Calculated properties

formula & symmetry & functional & remark & maximum zone-center phonon frequency (no LO-TO splitting) [1/cm] & observed \\
\hline
NiWO$_4$ & P2$_1$/c & r2SCAN+U & has imaginary modes; without LO-TO splitting & 916 & NiWO4 (wolframite, monoclinic, P2/c): highest zone-centre phonon 891 cm⁻¹ (powder, Raman) \\
Te$_2$O$_5$ & P2$_1$ & r2SCAN & without LO-TO splitting & 817 & - \\
Be4Si2O7(OH)2 & Cmc21 & r2SCAN & without LO-TO splitting & 3730 & - \\
CaAlAsO & P6$_3$mc & r2SCAN & without LO-TO splitting & 795 & - \\
Bi$_2$MnRuO$_8$ & Cmmm & r2SCAN+U & without LO-TO splitting & 626 & - \\
Ba3NbO6 & P1 & r2SCAN & without LO-TO splitting & 728 & - \\
Ag$_2$MnTi$_2$S$_6$ & P-31m & r2SCAN+U & without LO-TO splitting & 327 & - \\
In$_2$(O$_2$)F$_6$ & Fmmm & r2SCAN+rVV10 & has imaginary modes; without LO-TO splitting & 1614 & - \\
SrLaAsO & Pmc21 & r2SCAN+rVV10 & has imaginary modes; without LO-TO splitting & 398 & - \\
FeNF2 & C2/m & r2SCAN+U+rVV10 & without LO-TO splitting & 2407 & - \\
HfTa$_3$C$_4$ & Pm-3m & r2SCAN & without LO-TO splitting & 655 & - \\
Sc4As3S & Cmmm & r2SCAN & without LO-TO splitting & 288 & - \\
AuBe5-type ZrNi5 & F-43m & r2SCAN & without LO-TO splitting & 398 & - \\
rhombohedral EuOF & - & r2SCAN & without LO-TO splitting & 432 & - \\
ordered In$_{0.5}$Al$_{0.5}$Se & I4/mcm & r2SCAN+rVV10 & without LO-TO splitting & 440 & - \\
Ag$_2$ZnSiO$_4$ & I-4 & r2SCAN & without LO-TO splitting & 885 & - \\